First-principles data

When the (100) surface of MoIr2Co (I4/mmm) (5.7 Å film) is calculated with DFT-r2SCAN, the surface energy is 3.27 J/m2.

We ran DFT-r2SCAN on CsRbO2Cl (Cm) and found that its formation energy is -1.34 eV/atom.

When Mg substituting for Au in CaAuBi (Cmc21) (1 in 8) is calculated with rev-vdW-DF2, the density of states within about 0.4 eV of the Fermi level is 0.301 states/eV per atom.

When La2Pd6P (R-3m) is calculated with DFT-PBEsol (remark: without LO-TO splitting), the highest zone-center phonon frequency is 353 cm-1.

When the (100) surface plane of TiCoPtGa (I-4m2) (3.9 Å thick) is calculated with DFT-HSE06, the calculated band gap is 0.00 eV.

We ran DFT-r2SCAN on Zn_Pt (site 1 of 7) in Pt11Al5 (P2/m) (1 out of 22) and found that its lattice constant a is 5.447 Å, its lattice constant b is 3.952 Å, its lattice constant c is 10.84 Å, its mean distance from the doped site to its 12 nearest neighbours is 2.744 Å and its change in volume per atom is -0.380 %.

When a sheet of Hf4ZrSe10 (C2/m) (1 layer) is calculated with rVV10, the electron affinity is 5.09 eV.

We ran DFT-HSE06 on Zn_Ge in Hf2Ti2GeSi7 (C2) (1 out of 4) and found that its density of states within about 0.4 eV of the Fermi level is 0.293 states/eV per atom.

When S substituting for P (next to 2 Al and 2 In) in In4Al2N3P3 (Cm) (1 in 9) is calculated with DFT-HSE06, the density of states within about 0.4 eV of the Fermi level is 0.059 states/eV per atom.

When neutral V_Co (next to 10 Co and 2 Ge) in Co8Ge (I4/mmm) (27-atom supercell, Co-rich conditions) is calculated with DFT-PBEsol, the formation energy is 1.63 eV.

When KO3Br (R3m) is calculated with SevenNet-0 (machine-learned potential), the volume is 18.5 Å³/atom. When it is measured, the volume is 16.95 Å³/atom (diffraction).

We ran DFT-r2SCAN on Ge_Si (9-fold site) in MgRh6Si4 (P-6m2) (1 out of 12) and found that its lattice constant a is 7.014 Å, its lattice constant c is 3.644 Å, its mean distance from the doped site to its 9 nearest neighbours is 2.515 Å and its change in volume per atom is 0.630 %.